MACE-MPA-0+D3(BJ) (machine-learned potential) gives orthorhombic YCrO3 [Pnma] ((100) plane strained biaxially by +2%) (remark: not the ground state) a volume of 11.5 Å³/atom. CHGNet 0.3.0+D3(BJ) (machine-learned potential) predicts that orthorhombic AlB3N4 [Pmm2] has a volume of 9.9 Å³/atom. PBEsol predicts that orthorhombic HfZrTi2Si8 [Amm2] ((001) plane strained biaxially by +1%) has a volume of 15.2 Å³/atom. PBEsol predicts that cubic Ti [Fm-3m] ((110) plane strained biaxially by -1.5%) has a volume of 16.3 Å³/atom. As measured, unstrained Ti (P63/mmc) has a volume of 17.66 Å³/atom (diffraction). PBEsol predicts that white tin (Sn) ((110) plane strained biaxially by +1%) has a volume of 27.2 Å³/atom. When unstrained Sn (I41/amd) is measured, the volume is 27.05 Å³/atom (diffraction). PBE gives orthorhombic PbH2 [Pnma] a volume of 18.1 Å³/atom. r²SCAN gives V4ZrCN4 [R3m] (at 7.5 GPa) a volume of 9.1 Å³/atom. MACE-MPA-0 (machine-learned potential) gives monoclinic YScNb2O8 [P2] a volume of 12.7 Å³/atom. LDA predicts that tetragonal TiAl2 [I4/mmm] has a volume of 15.3 Å³/atom. When TiAl2 (Cmmm) is measured, the volume is 16.09 Å³/atom (diffraction). r²SCAN gives tetragonal SrO2 [I4/mmm] a volume of 14.0 Å³/atom. When SrO2 (I4/mmm) is measured, the volume is 13.76 Å³/atom (diffraction). PBEsol gives cubic perovskite RbMgF3 a volume of 13.3 Å³/atom. r²SCAN predicts that monoclinic HfTiN2 [C2/m] has a volume of 10.6 Å³/atom. PET-OMat-S (machine-learned potential) gives cubic ZrIn [Pm-3m] a volume of 22.5 Å³/atom. PBE+D3(BJ) gives P-Cu2WS4 a volume of 20.9 Å³/atom. PBE predicts that tetragonal HfO2 [P42/nmc] ((110) plane strained biaxially by -1%) has a volume of 11.0 Å³/atom. In experiments on unstrained HfO2 (P21/c), the volume is 11.53 Å³/atom (diffraction). r²SCAN+D3(BJ) predicts that trigonal SnWS3Se [P3m1] has a volume of 20.7 Å³/atom.